Computed values

rhombohedral Ba2HgTeO6 (R-3)
functional: r²SCAN
volume per atom: 15.2 Å³ per atom

cubic Hf3InN (Pm-3m)
functional: r²SCAN
volume per atom: 17.6 Å³ per atom

CaCu5-type ThCo5
functional: r²SCAN
volume per atom: 14.1 Å³ per atom
expt.: volume = 14.43 Å³/atom (diffraction)

chalcopyrite-type CuPN2
functional: r²SCAN
volume per atom: 9.6 Å³ per atom

tetragonal Cd4MnTe5 (I-4m2)
functional: r²SCAN+rVV10
volume per atom: 33.8 Å³ per atom

orthorhombic Y3SiTe2 (Immm)
functional: r²SCAN+rVV10
volume per atom: 27.8 Å³ per atom

monoclinic NaNbS6 (Cc)
functional: r²SCAN+rVV10
volume per atom: 20.9 Å³ per atom

GaTh5Se4 (I4/m)
functional: r²SCAN
volume per atom: 26.9 Å³ per atom

tetragonal NdTb3Zn2 (P4/mmm)
functional: r²SCAN
volume per atom: 26.3 Å³ per atom

triclinic Cu2Mg(PO4)2 (P-1)
functional: r²SCAN+U
volume per atom: 10.8 Å³ per atom

orthorhombic caesium selenide (Cs2Se) (Pnma)
functional: r²SCAN
volume per atom: 44.8 Å³ per atom

hexagonal Tc3Ru (P6_3/mmc)
functional: r²SCAN
volume per atom: 14.0 Å³ per atom

D019 Ti3Ga
functional: r²SCAN
volume per atom: 16.2 Å³ per atom
expt.: volume = 16.54 Å³/atom (diffraction)

monoclinic ordered Mg0.25Zn0.75O (Cm)
functional: HSE06
volume per atom: 11.9 Å³ per atom

rhombohedral Ca5La3Se8 (R-3m)
functional: r²SCAN
volume per atom: 27.0 Å³ per atom

cubic ruthenium monoboride (RuB) (F-43m)
functional: r²SCAN
volume per atom: 12.7 Å³ per atom